β1-Ni3Si
functional: PBE+D3
volume: 10.4 Å³ per atom

TaPt3 (space group P21/m)
functional: r2SCAN+D4
volume: 15.5 Å³ per atom
measured: volume 15.35 Å³/atom (diffraction)

Hf2InC MAX phase (space group P63/mmc)
functional: r2SCAN0
volume: 17.5 Å³ per atom

ClF6Na3Sn2 (space group R-3c, No. 167)
functional: BEEF-vdW
volume: 18.9 Å³ per atom